Calculated properties

Formula & Symmetry & System & Method & Remark & Result & measured \\
\hline
Te2O2SeS & Pm & - & HSE06+D3(BJ) & doubtful: the cell and its end members may not have kept one structure & energy relative to the composition-weighted average of TeOSe and TeOS in their P21/m forms 2.471 meV per atom & - \\
CrGe$_{4}$ & Im$\bar{3}$m & - & AM05 & - & calculated bandgap energy 0.00 eV & - \\
GaAlNAs & R3m & +3.6% shear strain between [0001] and [11-20] & DFT-r2SCAN & doubtful & electrical resistivity at 300 K 72.6 μΩ cm & - \\
C5P4 & R3c & at 1.5 GPa & HSE06+D3(BJ) & - & calculated bandgap energy 2.90 eV & - \\
tetragonal SiS2 & I-42d & +2.25% uniaxial strain along [110] & DFT-r2SCAN & - & strain energy 0.960 meV per atom; applied uniaxial stress (σ > 0 for tension) 0.679 GPa & - \\
Ti$_{3}$GaAl$_{2}$ & Cmmm & - & DFT-HSE06 & - & Θ$_{D}$ (elastic) 559.5 K & - \\
Cs2MoOBr5 & I4mm & +1.5% biaxial strain in the (001) plane & AM05 & - & maximum atom-resolved spin moment 0.834 μ_B; strain energy 0.566 meV per atom; average in-plane stress (tensile positive) 0.163 GPa & - \\
HfZrMoRh & F$\bar{4}$3m & - & DFT (LDA) & - & ΔH$_{f}$ -0.50 eV atom⁻¹ & - \\
brownmillerite Sr2In2O5 & Ima2 & - & DFT-PBEsol & - & volume per atom 15.4 A^3/atom & volume 15.46 Å³/atom (diffraction) \\
ordered Cs$_{0.5}$Rb$_{0.5}$LiSe & P4mm & - & SevenNet-l3i5 (machine-learned potential) & - & lowest zone-center optical phonon frequency (negative if imaginary) 56.15 cm^-1 & - \\
Au$_{2}$CrO$_{2}$ & P$\bar{3}$m1 & -1% biaxial strain in the (0001) plane & HISS & - & volume per atom 12.9 A^3/atom & - \\
ScSb3STe5 & Pm & - & r²SCAN+D3(BJ) & - & average distance from the Sc site to its 6 nearest neighbors 2.861 Å & - \\
Ba3Ti2S7 & I4/mmm & at 2 GPa & DFT-r2SCAN & - & lowest zone-center optical phonon frequency (negative if imaginary) -87.42 cm^-1 & - \\
TaNi & P4/mmm & - & r²SCAN+rVV10 & - & DOS within ~0.2 eV of E$_{F}$ 0.904 states/eV per atom; average Fermi velocity 4.774 10⁵ m/s; directionally averaged bare plasma frequency 6.791 eV; ħω_p,ab 6.921 eV; intraband plasma frequency ω$_{p}$ (E ∥ c) 6.525 eV; ⟨ρλ⟩ (orientational average) 5.691 10⁻¹⁶ Ω m² & - \\
BeCu2SnTe4 & I-4 & - & MACE-MPA-0 (machine-learned potential) & - & volume per atom 27.8 A^3/atom & - \\
CaRu$_{2}$Ga$_{3}$ & P6/mmm & - & DFT-r2SCAN & - & volume per atom 17.4 A^3/atom & - \\
TiAuZn & P4mm & - & PET-OMat-S (machine-learned potential) & - & bulk modulus B 112 GPa & - \\
ordered Hf$_{0.5}$Ti$_{0.5}$N & P$\bar{3}$m1 & - & LAK & - & volume per atom 10.8 A^3/atom & - \\
La6Sb2AsTe3 & C2/m & - & DFT-r2SCAN & - & volume per atom 33.8 A^3/atom & - \\
Fe$_{9}$AlZn$_{2}$ & P$\bar{3}$m1 & - & DFT-HSE06 & - & magnetic moment 2.18 μ_B/atom & - \\
YHfNbO$_{6}$ & P$\bar{3}$1c & - & DFT-PBEsol & - & volume per atom 13.0 A^3/atom & - \\
ordered Ga$_{0.5}$Al$_{0.5}$N & Pmn2$_{1}$ & -3% biaxial strain in the (001) plane & DFT-r2SCAN & - & volume per atom 10.4 A^3/atom & - \\
SrAl2Te4 & P4/nbm & -3% biaxial strain in the (110) plane & DFT-r2SCAN & - & lowest zone-center optical phonon frequency (negative if imaginary) 40.99 cm^-1; average ε$_{∞}$ 6.629; orientationally averaged refractive index in the long-wavelength limit 2.575 & - \\
Cs2ThCl4Br2 & C2/m & - & SCAN+rVV10 & - & ΔH$_{f}$ -2.43 eV atom⁻¹ & - \\
L12 MnNi3 & Pm-3m & +2% uniaxial strain along [110] & DFT (LDA) & - & DOS within ~0.2 eV of E$_{F}$ 1.052 states/eV per atom; average Fermi velocity 2.567 10⁵ m/s; spin polarization near the Fermi level -1.96 %; maximum atom-resolved spin moment 3.417 μ_B & unstrained MnNi3 (Pm-3m): ordered moment 3.2 μB (for Mn, ordered alloy) \\
RbZnSbI$_{6}$ & P312 & - & DFT-HSE06 & - & calculated direct band gap 3.062 eV & - \\
TiCuAl$_{6}$ & Fm$\bar{3}$m & - & DFT-HSE06 & - & ΔH$_{f}$ -0.21 eV atom⁻¹ & - \\
VZr$_{2}$ & P6/mmm & - & SevenNet-0 (machine-learned potential) & - & C$_{44}$ 7.61 GPa; Poisson's ratio ν$_{H}$ in the Hill approximation 0.403; polycrystalline longitudinal sound velocity 4.512 km/s; transverse sound velocity v$_{t}$ of the polycrystalline aggregate 1.821 km/s; Θ$_{D}$ (elastic) 226.9 K & - \\
chalcopyrite CdGeP$_{2}$ & I$\bar{4}$2d & - & SevenNet-l3i5 (machine-learned potential) & - & lowest zone-center optical phonon frequency (negative if imaginary) 62.08 cm^-1 & - \\
Nb2Ti3Ir & R-3m & on the lattice of Zr2Ti3Ir & SCAN+rVV10 & - & DOS within ~0.2 eV of E$_{F}$ 0.954 states/eV per atom & - \\
Ti6In2O & P4/mmm & - & MACE-MPA-0 (machine-learned potential) & - & lowest zone-center optical phonon frequency (negative if imaginary) 107.3 cm^-1 & - \\
La$_{3}$NOS$_{2}$ & C2/m & - & r²SCAN+D3(BJ)-ATM & doubtful: it includes the strain energy of another functional's geometry & ΔH$_{f}$ -2.71 eV atom⁻¹ & - \\